Simulation summary

Calculations on Be2VO3F3 (I2_12_12_1, #24) with DFT (r2SCAN) yield a volume of 15 Å³ per atom.

Calculations on mullite-type Bi2Al4O9 with DFT (r2SCAN) yield a density of 6.22 g/cm³, an energy above competing phases of -26 meV/atom and a cohesive energy of 5.62 eV/atom. When it is measured, the density is 6.12 g/cm³.

Calculations on the silver aluminum iodide AgAlI4 (I-4, #82) with r²SCAN, of the electrons alone, at long wavelengths yield a birefringence of 0.028 and a refractive index of 1.991.

With DFT (r2SCAN), we obtain for hafnium disulphide (HfS2) (Pnma, #62) an electronic permittivity of 8.23. Measurements on HfS2 (P-3m1) find an electronic permittivity of 6.2 (in the basal plane, infrared reflectivity).

With r²SCAN+rVV10, we obtain for CuHg2SbF6 (P-31m) a magnetic moment of 0.0 μB per atom.

With DFT (r2SCAN), we obtain for Ta3Ga (Pm-3n) (wavelength: 633, thickness: 10) a chroma C* of 4, a share of sunlight that a flat surface absorbs of 39 %, a share of daylight that a film 10 nm thick passes of 16 % and a width of the hyperbolic range of photon energy of 0.00 eV.

With hybrid DFT (HSE06), we obtain for MgHSCl (Pmn2_1, #31) a calculated band gap of 4.9 eV.

Calculations on LiAsSeS (Cc, #9) with strained cells' levels (r²SCAN, without spin-orbit coupling) yield a holes' deformation potential of 3.3 eV.

Calculations on LiAl3 intermetallic (P6_3/mmc, #194) with isotropic Eliashberg theory in r²SCAN yield a superconducting temperature by isotropic Eliashberg theory in r2SCAN of 1.3 K.

With DFT (r2SCAN), we obtain for the lithium technetium boride LiTc2B2 (P4/mbm, #127) a volume of 10 Å³ per atom.

With a learned potential, harmonic, on a structure that the potential relaxed and DFT didn't, we obtain for Sc3SbO7 (R-3c, #167) (element: Sb) a lowest optical phonon at Γ (negative if imaginary) by a learned potential of -71 cm⁻¹, a highest phonon at Γ without the LO shift by a learned potential of 770 cm⁻¹, a lowest phonon among the waves that double the cell (negative if imaginary) by a learned potential of 50 cm⁻¹, a most imaginary phonon (negative, or 0 if there is none) by a learned potential of -71 cm⁻¹ and a top of the phonon spectrum by a learned potential of 842 cm⁻¹.

With DFT (r2SCAN), we obtain for BaAuIn3 intermetallic (I4mm, #107) a phonon-limited resistivity at 300 K of 18 μΩ cm.

With DFT (r2SCAN), we obtain for HfReTc (Imma) a density of 15.14 g/cm³, a cohesive energy of 7.10 eV/atom and a states at Fermi level of 1.009 per eV per atom.

Calculations on MoO3·H2O (Cm, #8) with r²SCAN+rVV10 yield a volume of 11 Å³ per atom.

Calculations on barium fluorotitanate (BaTiF6) (R-3m, #166) with r²SCAN+rVV10 yield a volume of 14 Å³ per atom.

Calculations on LaNi2ZnAl4 intermetallic (Immm, #71) with DFT-PBEsol yield a magnetic moment of 0.0 μB per atom.

With r²SCAN+rVV10, we obtain for In3PS2 (P3m1, #156) a formation energy of -0.5 eV per atom.

With DFT (r2SCAN), we obtain for RbHg(CO3)F (P-6m2, #187) a formation energy of -1.6 eV per atom.

Calculations on strontium squarate (SrC4O4) (I-4m2, #119) with HSE06, on the structure from r²SCAN yield an electronic permittivity in HSE06 of 2.87.

With DD-r²SCANH, we obtain for α-LiSiON a calculated band gap of 8.8 eV.

Calculations on Suzuki-type Li6MgCl8 with DFT (r2SCAN) yield a formation energy of -2.1 eV per atom.

With r²SCAN+U, we obtain for NiMnSc2O6 (R3) a formation energy of -2.8 eV per atom.

With r²SCAN+rVV10, we obtain for Tc2O5F4 (P-1, #2) a formation energy of -1.8 eV per atom.

With hybrid DFT (HSE06), we obtain for lead bismuth niobate (PbBi2Nb2O9) (I4/mmm, #139) a calculated band gap of 2.4 eV. In the lab, PbBi2Nb2O9 (Cmc21) shows an optical gap of 2.88 eV (at an unstated temperature, by diffuse reflectance, on a powder).

Calculations on K2Na7Lu3Si6O21 (P6_3/m, #176) with a learned potential, Reuss's bound at 300 K, on a structure that the potential relaxed and DFT didn't yield a Reuss bulk modulus at 300 K by a learned potential of 87.4 GPa.

With DFT (r2SCAN), we obtain for ThSi4O10 (P4/ncc, #130) an electronic permittivity of 2.49, a lowest optical vibration at Γ of -6 cm⁻¹ and a highest vibration at Γ, with the longitudinal shift of 1299 cm⁻¹.

With r²SCAN+rVV10, we obtain for the bismuth tantalum sulfide BiTaS2 (P6_3/mmc, #194) a volume of 21 Å³ per atom.

With HSE06 with spin-orbit coupling, we obtain for RbHSeO3 (P-1, #2) a spin splitting at the conduction edge in HSE06 of 0.000 meV, a band gap with spin-orbit coupling in HSE06 of 5.79 eV, a spin splitting at the valence edge in HSE06 of 0.000 meV, a Rashba coefficient of the conduction edge in HSE06 of 0.00 eV Å, a Rashba coefficient of the valence edge in HSE06 of 0.00 eV Å and an excess of the least direct gap over the band gap with spin-orbit coupling in HSE06 of 0.20 eV.

Calculations on NbRh intermetallic (P4/mmm, #123) with phonons alone in PBEsol, at 300 K yield a mean free path of electrons at 300 K of 5.2 nm.

Calculations on the rubidium magnesium indium chloride RbMg2InCl6 (Fm-3m, #225) with the Bethe-Salpeter equation (on r²SCAN's bands) yield a total oscillator strength of the first bright exciton of 11.94 per nm³, a splitting between the lowest singlet and triplet excitons of 1141.2 meV, a best-polarised oscillator strength of the first bright exciton of 11.9 per nm³, a binding energy of the lowest singlet exciton by the Bethe-Salpeter equation of 0.701 eV and a height of the first bright exciton above the lowest singlet of 0.000 meV.

With DFT (r2SCAN), we obtain for Hf5CN4 (R-3m, #166) a formation energy of -1.8 eV per atom.

Calculations on Li5Tl2 intermetallic (R-3m, #166) with DFT-PBEsol yield a volume of 18 Å³ per atom. As measured, it has a volume of 18.71 Å³/atom (diffraction).